DFT results

wurtzite-stannite Cu₂HgGeS₄
functional: r²SCAN
cell volume per atom: 19.9 A^3/atom
lab value: Cu2HgGeS4 (I-42m): volume = 19.84 Å³/atom (diffraction)

C₁₆H₄Cl₄N₄ [P1̄], at 1 GPa
functional: CHGNet 0.3.0+D3(BJ) (machine-learned potential)
cell volume per atom: 11.1 A^3/atom
lab value: C16H4Cl4N4 (P-1) at ambient pressure: volume = 12.89 Å³/atom (296 K, diffraction)

LiTaIrAl [F-43m]
functional: PET-OMat-S+D3(BJ) (machine-learned potential)
cell volume per atom: 14.1 A^3/atom

lanthanum indium germanide La₃In₄Ge₂ [C2/m], +1.5% biaxial strain in the (001) plane
functional: HSE
cell volume per atom: 28.3 A^3/atom

Ti₂Sb₂TeSe [Imm2], at 1 GPa
functional: GGA-PBEsol
cell volume per atom: 21.2 A^3/atom

Pb₄SSe₂Te [P4̄m2]
functional: MACE-MPA-0+D3(BJ) (machine-learned potential)
remark: doubtful: it relaxed to a cell whose proportions differ from the given one's by over 8%
cell volume per atom: 40.6 A^3/atom

potassium nickel sulfide KNi₂S₂ [I4/mmm]
functional: GGA-PBEsol
cell volume per atom: 17.2 A^3/atom
lab value: volume = 18.44 Å³/atom (diffraction)

Ga₂Sb₄N₃P₃ [P3m1]
functional: HSE
cell volume per atom: 20.4 A^3/atom

BaOsGeO6 [P312]
functional: r²SCAN
cell volume per atom: 14.5 A^3/atom

lead beryllium zinc sulfide PbBeZn₂S₄ [P3m1]
functional: GGA-PBEsol
cell volume per atom: 20.6 A^3/atom

Al5N2PAs2 [R3m]
functional: MACE-MPA-0 (machine-learned potential)
cell volume per atom: 17.2 A^3/atom

NbWMoSe6 [Cm]
functional: GFN1-xTB (tight binding)
cell volume per atom: 18.4 A^3/atom